Task: estimate the rSCAN result for ordered Cd₀.₅Zn₀.₅Se (#156).
Answer: calculated band gap 1.18 eV
Experimentally, Cd0.5Zn0.5Se (alloy, F-43m) has a band gap of 2.1 eV (experimental value quoted from Adachi's 2009 compilation).

Task: estimate the rev-vdW-DF2 result for HfSnS₂Se₂ (#156).
Answer: calculated band gap 0.19 eV